Simulation summary

Q: What does HSE06+D3 give for ordered Ta<sub>0.5</sub>Nb<sub>0.5</sub>I<sub>3</sub>Br in C2 (-1.5% uniaxial strain along [010])?
A: The calculated direct band gap is 0.812 eV, the E<sub>strain</sub> is 1.810 meV/atom and the uniaxial stress (tension positive) is -1.055 GPa.

Q: What does LC-ωPBE give for Al<sub>2</sub>O<sub>3</sub> in P6<sub>3</sub>/mmc?
A: The calculated direct band gap is 11.95 eV, the isotropic shear modulus μ (Hill approximation) is 126.1 GPa, the E<sub>Hill</sub> is 322.4 GPa, the stiffness matrix element C11 is 415.2 GPa, the stiffness matrix element C12 is 238.7 GPa and the stiffness matrix element C13 is 114.1 GPa.
Measurements on Al2O3 (R-3c) find a shear modulus of 163 GPa (ceramic, pore-free). Measurements on Al2O3 (corundum, R-3c) find a Young's modulus of 380 GPa (synthetic). Measurements on Al2O3 (α (sapphire), R-3c) find a band gap of 8.8 eV.

Task: estimate the HSE result for Ga<sub>8</sub>B<sub>4</sub>AsPSb<sub>10</sub> in Cm.
Answer: calculated direct band gap 0.170 eV

Q: What does HSE give for Sn2HgZn2Te5 in R3m?
A: The calculated direct band gap is 0.876 eV.

Task: estimate the ωB97X result for BaTa2Sb2O11 in Cm.
Answer: calculated direct band gap 9.364 eV

Task: estimate the HSE12s result for Sr2LuInTe4 in P2/m (at 2 GPa) (remark: doubtful: the gap is so narrow that the bands may be crossed or inverted).
Answer: calculated direct band gap 0.733 eV

Task: estimate the r2SCAN-L result for Ag2Mo2O7 in P-1 (+1% biaxial strain in the (100) plane).
Answer: calculated direct band gap 2.198 eV
Measurements on unstrained Ag2Mo2O7 (P-1) find a smallest direct gap of 2.71 eV (diffuse reflectance).

Q: What does RS-DDH give for HfPtSSe<sub>3</sub> in Pm?
A: The calculated direct band gap is 1.064 eV.

Task: estimate the DFT-LDA result for Cu3N in Pm-3m (+3.6% shear strain between [001] and [110]) (remark: doubtful: the gap is so narrow that the bands may be crossed or inverted).
Answer: calculated direct band gap 0.515 eV
As measured, Cu3N (Pm-3m) has a smallest direct gap of 2.22 eV (film, deposited at N2 flow ratio 0.7, 5.0 Pa, Tauc plot).

Q: What does r2SCAN+D4 give for C<sub>5</sub>H<sub>3</sub>ClN<sub>2</sub>O<sub>2</sub> in P1 (at 4 GPa)?
A: The calculated direct band gap is 2.737 eV.

Task: estimate the HSE result for ordered Mg<sub>0.2</sub>Hg<sub>0.4</sub>Zn<sub>0.4</sub>Se in C222<sub>1</sub>.
Answer: calculated direct band gap 1.171 eV

Task: estimate the HSE result for Sc<sub>2</sub>InAgSe<sub>4</sub> in P2/m.
Answer: calculated direct band gap 0.650 eV

Q: What does r2SCAN+D3(BJ) give for In<sub>2</sub>Ga<sub>4</sub>Te<sub>5</sub>Se in Cm (+3% biaxial strain in the (010) plane, other dimensions held)?
A: The calculated direct band gap is 1.165 eV.

Q: What does HSE give for orthorhombic Bi<sub>2</sub>Se<sub>3</sub> (+0.75% uniaxial strain along [010])?
A: The calculated direct band gap is 1.497 eV.
Experimentally, unstrained Bi2Se3 (quintuple-layer structure, R-3m) has a band gap of 0.3 eV (ARPES).

Task: estimate the GLLB-SC result for Pb<sub>3</sub>HgSSe<sub>3</sub> in Pm.
Answer: calculated direct band gap 1.689 eV

Q: What does PBE0-1/3 give for CuAlS<sub>2</sub> in P4<sub>2</sub>/m?
A: The calculated direct band gap is 5.752 eV.
In the lab, CuAlS2 (I-42d) shows a band gap of 3.5 eV (optical absorption and thermoreflectance).